Formula	Space group	Theory	Result	measured
MnInBr3	#62	r2SCAN+U+rVV10	calculated lowest direct bandgap 2.46 eV	-
Si2BP	#122	r2SCAN	calculated lowest direct bandgap 0.55 eV	-
Gd2Si2O7	P21/c	HSE06	calculated lowest direct bandgap 6.43 eV; calculated band gap with SOC 6.27 eV	-
ZnBeO2	#33	r2SCANh	calculated lowest direct bandgap 4.52 eV; density 4.94 g cm⁻³; ΔE vs. competing phases 28 meV/atom	-
K3Ta3O6(BO3)2	#189	r2SCANh	calculated lowest direct bandgap 4.20 eV; calculated band gap with SOC 4.06 eV; density 5.58 g cm⁻³; ΔE vs. competing phases -16 meV/atom	band gap = 4.0 eV (powder, polymerisable complex gel synthesis), band gap = 4.2 eV (powder), density = 5.61 g/cm³ (single crystal, measured density)
AgZn2InS4	#82	HSE06	calculated lowest direct bandgap 2.10 eV; density 4.51 g cm⁻³; ΔE vs. competing phases 13 meV/atom	-
Cs2SnTe4	#62	HSE06+D3	calculated lowest direct bandgap 1.27 eV; density 5.45 g cm⁻³; ΔE vs. competing phases -5 meV/atom	Cs2SnTe4 (orthorhombic): density = 5.04 g/cm³ (single crystal, calculated from lattice parameters, X-ray)
AgZnGaS3	#122	r2SCAN	calculated lowest direct bandgap 1.69 eV	-